Compound & Symmetry & Case & Theory & Volume [Å³/atom] & experimental value \\
\hline
palladium selenate & C2/c & - & DFT-PBEsol & 16 & - \\
CdZnAsCl & R3m & at 2 GPa & DFT-PBEsol & 24 & - \\
PbTiSb2 & R3m & -3.6% uniaxial strain along [0001] & vdW-DF-cx & 35 & - \\
bcc molybdenum & - & - & revPBE & 16 & volume 15.59 Å³/atom (diffraction) \\
alpha-quartz silica & P3$_{2}$21 & -1% (0001) biaxial strain & DFT-PBE & 13 & unstrained SiO2 (P3121): volume 12.58 Å³/atom (diffraction) \\
ScVSiGe & Pmc21 & -2.4% biaxial strain in the (100) plane & PET-MAD-S 1.6 (machine-learned potential) & 15 & - \\
TaZrC$_{2}$ & P4/mmm & - & DFT (LDA) & 11 & - \\
L12 YIn$_{3}$ & - & - & DFT-PBEsol & 24 & volume 24.33 Å³/atom (diffraction) \\
CrGa$_{4}$ & Im$\bar{3}$m & - & MACE-MPA-0 (machine-learned potential) & 18 & - \\
Si2CGe & Pm & at 3 GPa & DFT-PBEsol & 15 & - \\
tungsten dinitride & P6$_{3}$/mmc & - & PW91 & 10 & WN2 (R-3m): volume 13.18 Å³/atom (diffraction) \\
Nb$_{3}$Ga$_{2}$ & P4/mbm & - & DFT-PBE & 17 & volume 16.77 Å³/atom (diffraction) \\
Sr2ZrHfO6 & Amm2 & - & SevenNet-l3i5 (machine-learned potential) & 15 & - \\
SbGa2PAs2 & Imm2 & - & DFT-PBEsol & 26 & - \\
SnHgSe$_{2}$ & R$\bar{3}$m & - & DFT-PBE & 26 & - \\
Cs$_{6}$Se$_{2}$ICl & P$\bar{6}$m2 & - & DFT-r2SCAN & 56 & - \\
Mn2FePtNi12 & Pmmm & -1% biaxial strain in the (010) plane & DFT-PBEsol & 11 & - \\
Mg$_{2}$LiPd & Fm$\bar{3}$m & - & PET-OMat-S (machine-learned potential) & 17 & - \\
YScGa$_{6}$N$_{8}$ & C2/m & - & SevenNet-0 (machine-learned potential) & 11 & - \\
Sr$_{2}$HfTiO$_{6}$ & Fm$\bar{3}$m & +2% (001) biaxial strain & PET-OMAD-S (machine-learned potential) & 13 & - \\
ZnSnO2 & P4mm & at 3 GPa & vdW-DF-cx & 15 & - \\
W2Nb3 & Fmmm & - & DFT-PBEsol & 17 & - \\
InGaTe$_{3}$ & R32 & - & MACE-MPA-0 (machine-learned potential) & 31 & - \\
InAuCu & Imma & - & SCAN & 17 & - \\
SnGe$_{3}$Si$_{2}$N$_{8}$ & Pm & +1.5% [100] uniaxial strain & MACE-MPA-0 (machine-learned potential) & 13 & - \\
HgS$_{2}$ & Pa$\bar{3}$ & - & MACE-MPA-0 (machine-learned potential) & 23 & - \\
ordered In$_{0.5}$Ga$_{0.5}$Te & I4/mcm & +2.4% (001) biaxial strain & DFT-PBEsol & 30 & - \\
trigonal selenium & - & +1% (0001) biaxial strain & r2SCAN+D3(BJ) & 27 & unstrained Se (P3121): volume 27.26 Å³/atom (diffraction) \\
Rb$_{4}$ZrSe$_{4}$ & P$\bar{4}$3m & - & MACE-MPA-0 (machine-learned potential) & 38 & - \\
AuCuHgI4 & P222 & - & DFT-PBE & 38 & - \\
TiSiC2 & P63mc & - & PET-OMat-S (machine-learned potential) & 12 & - \\
Hf$_{4}$Co$_{7}$Ge$_{6}$ & Im$\bar{3}$m & - & DFT-PBE & 14 & - \\